DFT (r2SCAN) run on TaNbTiVO8 (Cm) finished: computed bandgap = 0.0 eV
HSE06@PBE run on WMo3S8, 2D form, +3% uniaxial strain along the shortest lattice vector finished: computed bandgap = 2.0 eV
HSE06@PBE run on InAlO3 (R32), (11-20) in-plane biaxial strain of -2.25%, no out-of-plane cell relaxation finished: computed bandgap = 4.2 eV
mBJ run on paraelectric LiNbO3 (R-3c), +1.5% biaxial strain in the (0001) plane finished: computed bandgap = 3.3 eV; vs lab value: unstrained LiNbO3 (trigonal, R3c): band gap = 4.0 eV
BLYP run on La2RhZn (P4/mmm) finished: computed bandgap = 0.0 eV
PW91 run on CuInSn (I4mm) finished: computed bandgap = 0.0 eV
AM05 run on Ga4AsSb3 (Amm2) finished: computed bandgap = 0.0 eV; vs lab value: GaAs0.25Sb0.75 (alloy, F-43m): band gap = 0.68 eV (polycrystal, 300 K, optical)
vdW-DF2 run on ZrSeS (P3m1), using the SnSeS cell parameters finished: computed bandgap = 0.9 eV; vs lab value: unstrained ZrSeS (alloy, P-3m1): band gap = 1.32 eV (optical absorption)
DFT (LDA) run on NbWSe2Te2 (P-6m2) finished: computed bandgap = 0.0 eV
DFT (r2SCAN) run on Au4InBi (R3) finished: computed bandgap = 0.0 eV
DFT-PBEsol run on Sr2PdTeO6 (I4/m) finished: computed bandgap = 0.9 eV
DFT (r2SCAN) run on Cd5Zn3S4Se4 (Cm) finished: computed bandgap = 1.2 eV